Calculated properties

When the (11-20) PdNi3GeSi surface in P3m1 (d_slab = 5.9 Å) is calculated with HSE06, the calculated band gap is 0.00 eV.
When the (11-20) CdIn4As4Se surface in R3m (d_slab = 4.3 Å) is calculated with LDA, the calculated band gap is 1.47 eV.
We ran evGW0@r2SCAN on a neutral Te-on-Sn antisite (next to 5 S and 1 Te) in Sn2Pt2S7Te in Cm (24-atom cell) (remark: doubtful) and found that its calculated widest gap near the Fermi level is 0.896 eV and its calculated gap between filled and empty levels is 0.896 eV.
We ran HSEsol on the (100) CsNaPo surface in P4/nmm (d_slab = 13.4 Å) and found that its calculated smallest direct gap is 1.976 eV.
When KNCO in R3m is calculated with r2SCAN, the calculated smallest direct gap is 5.105 eV.
We ran r2SCAN+D3(BJ) on a 2D sheet of Zr2Sn3S5Se5 in Cm (2L) and found that its electron affinity is 5.94 eV.
When substitutional copper on the cobalt site (site 2 of 3) in Y2FeCo3Si4 in P-4m2 (substituted fraction x = 1/12) is calculated with r2SCAN, the lattice constant a is 3.895 Å, the lattice constant c is 9.614 Å, the mean distance from the doped site to its 4 nearest neighbours is 2.318 Å and the change in volume per atom is 0.566 %.
When substitutional boron on the carbon site (site 3 of 3) in silver(I) tricyanomethanide in Ima2 (substituted fraction x = 1/32) is calculated with r2SCAN+D3(BJ), the net spin moment of the cell is 1 μB and the largest spin moment on one atom is 0.196 μB.
When a neutral nickel-on-gallium antisite defect in MgRuNiGa in F-43m (supercell of 32 atoms) is calculated with vdW-DF-cx, the density of states within about 0.4 eV of the Fermi level is 0.605 states/eV per atom.
We ran HSE06 on Cs2HfCl4Br2 in C2/m and found that its volume is 35.1 Å³/atom.
When substitutional bismuth on the tellurium site (site 1 of 5) in Hf3ZrSe3Te5 in P3m1 (substituted fraction x = 1/20) is calculated with optB88-vdW (remark: doubtful: it includes the strain energy of another functional's geometry), the substitution energy is 1.58 eV.
We ran r2SCAN on substitutional iridium on the platinum site (next to 8 Cu and 4 Mo) in Mo3Pt2Cu3 in P-4m2 (substituted fraction x = 1/8) and found that its lattice constant a is 3.878 Å, its lattice constant c is 7.471 Å, its mean distance from the doped site to its 12 nearest neighbours is 2.691 Å and its change in volume per atom is -0.260 %.
We ran r2SCAN+rVV10 on substitutional mercury on the cadmium site in Cd2MnSbO6 in C2/m (substituted fraction x = 1/8) (remark: not the ground state) and found that its substitution energy is 2.04 eV.
As measured, Cu2GaAlTe4 (alloy, I-42d) has a band gap of 1.45 eV (nanostructure). We ran HISS on Cu2GaAlTe4 in I-42m and found that its calculated widest gap near the Fermi level is 1.438 eV and its calculated gap between filled and empty levels is 1.438 eV.
We ran HSE06 on Hg2Zn2S3Se in Cm and found that its lattice constant a is 15.02 Å, its lattice constant b is 4.044 Å, its lattice constant c is 7.037 Å, its density is 6.210 g/cm³, its mean distance to the nearest neighbour is 2.420 Å and its β of the conventional cell is 117.7 °.
When the (010) WAlO4 surface in P2_1/c (d_slab = 9.0 Å) is calculated with r2SCAN, the mean distance to the nearest neighbour is 1.842 Å, the distance between the film's outermost nuclei is 8.790 Å and the shortest distance between two atoms is 1.797 Å.
We ran PBEsol on substitutional lead on the silver site in Ag3TaSSe3 in R3m (substituted fraction x = 1/12) and found that its net spin moment of the cell is 0.997 μB and its largest spin moment on one atom is 0.159 μB.
We ran PBEsol on Nb2Co2SiGe in P-4m2 and found that its elastic Debye temperature is 515.0 K.
When the (100) Hf5CN4 surface in C2/m (d_slab = 18.5 Å) is calculated with HSE06 (remark: doubtful: it includes the strain energy of another functional's geometry), the surface energy is 2.58 J/m2.
Experiment gives undoped BiTaO4 (P-1) a band gap of 2.77 eV (powder, UV-visible diffuse reflectance). We ran r2SCAN-L on substitutional zirconium on the bismuth site (site 2 of 2) in bismuth orthotantalate in P-1 (substituted fraction x = 1/4) and found that its calculated widest gap near the Fermi level is 3.326 eV and its calculated gap between filled and empty levels is 0.000 eV.
We ran PBEsol+D3 on Ba2ZnSi2SO6 in P1 (near configuration) (remark: doubtful: it includes the strain energy of another functional's geometry) and found that its interaction energy of the pair (negative for attraction) is 0.661 eV.
We ran HSE06+D3(BJ) on ZrTiTe6 in P-1 and found that its density of states within about 0.4 eV of the Fermi level is 0.234 states/eV per atom.
We ran PBEsol on a neutral vacancy on the scandium sublattice (4-fold site) in Sc2InN in Cmcm (supercell of 32 atoms) and found that its density of states within about 0.4 eV of the Fermi level is 0.512 states/eV per atom.
When a neutral vacancy on the gallium sublattice (site 2 of 4) in Ce2NiGa10 in I4/mmm (relative to the pure elements, supercell of 26 atoms) is calculated with r2SCAN (remark: doubtful: it includes the strain energy of another functional's geometry), the defect formation energy is -0.09 eV.
When a neutral Sn-on-Sb antisite in Ag2SnSbTe4 in P2/m (32-atom cell) is calculated with HSE06, the density of states within about 0.4 eV of the Fermi level is 0.247 states/eV per atom.
When substitutional selenium on the oxygen site (next to 1 Ge and 1 Si) in GeSiN2O in Pc (substituted fraction x = 1/8) is calculated with LDA (remark: doubtful: it includes the strain energy of another functional's geometry), the substitution energy is 5.02 eV.
We ran rVV10 on a 2D sheet of MnNi2S6 in C2/m (1 ML) and found that its net moment is 0.33 μB/atom.
We ran BEEF-vdW on HfTiTa2Pt2S12 in P1 and found that its density of states within about 0.4 eV of the Fermi level is 0.382 states/eV per atom.
When CrCo3S4 in P-43m is calculated with OFR2, the density of states within about 0.4 eV of the Fermi level is 0.966 states/eV per atom.
When a neutral manganese-on-scandium antisite defect in Sc2MnTeO8 in Cmmm (supercell of 24 atoms) is calculated with mBJ, the calculated widest gap near the Fermi level is 0.867 eV and the calculated gap between filled and empty levels is 0.867 eV.
We ran HSE03 on Bi substituting for As (9-fold site) in CaRh6As4 in P-6m2 (1 in 12) and found that its density of states within about 0.4 eV of the Fermi level is 0.382 states/eV per atom.
When a neutral Hf vacancy in HfGe in Fm-3m (32-atom cell, Ge-rich) is calculated with MACE-MPA-0 (machine-learned potential), the defect formation energy is 2.16 eV.